- CaZnHg4Se4Te2 (space group Cm), at 4 GPa: r2SCAN meta-GGA (remark: without LO-TO splitting) top zone-centre optical mode 248 cm^-1
- NaSiH (space group P21/m, no. 11): MACE-MPA-0 (machine-learned potential) (remark: without LO-TO splitting) top zone-centre optical mode 1721 cm^-1
- Y2ZrC3 (space group I4/mmm, no. 139): r2SCAN meta-GGA (remark: without LO-TO splitting) top zone-centre optical mode 521 cm^-1
- CaAsH (space group P21/m, no. 11): HSE06 hybrid DFT (remark: without LO-TO splitting) top zone-centre optical mode 2003 cm^-1
- MgZr2In (space group Fm-3m, no. 225): DFT (PBEsol) (remark: without LO-TO splitting) top zone-centre optical mode 250 cm^-1
- CaHOF (space group R3m, no. 160), (0001)-plane biaxial strain: +1.6%, cell clamped out of plane: SevenNet-l3i5 (machine-learned potential) (remark: without LO-TO splitting) top zone-centre optical mode 3518 cm^-1
- zirconium(IV) sulfide (space group R-3m, no. 166), constrained to the ZrSe2 lattice: rVV10 (remark: without LO-TO splitting) top zone-centre optical mode 286 cm^-1; vs expt.: unstrained ZrS2 (1T trigonal, P-3m1): highest zone-centre phonon 334 cm⁻¹ (300 K, micro-Raman spectroscopy)
- ZrPtSe3Te (space group P3m1, no. 156): HSE06+D3(BJ) (remark: without LO-TO splitting) top zone-centre optical mode 269 cm^-1
- NaCuC2 (space group P4/mmm), +2% biaxial strain in the (110) plane: r2SCAN meta-GGA (remark: without LO-TO splitting) top zone-centre optical mode 1944 cm^-1
- KNbO3 (space group P4mm), -3% uniaxial strain along [001]: DFT (PBEsol) (remark: without LO-TO splitting) top zone-centre optical mode 545 cm^-1; vs expt.: unstrained KNbO3 (orthorhombic perovskite, Amm2): highest zone-centre phonon 600 cm⁻¹ (ceramic, 300 K, Raman)
- Y2CoRu3P4 (space group C222, no. 21), +2% (001) biaxial strain: DFT (PBEsol) (remark: without LO-TO splitting) top zone-centre optical mode 408 cm^-1
- LiHfIrSn (space group F-43m): DFT-LDA (remark: without LO-TO splitting) top zone-centre optical mode 385 cm^-1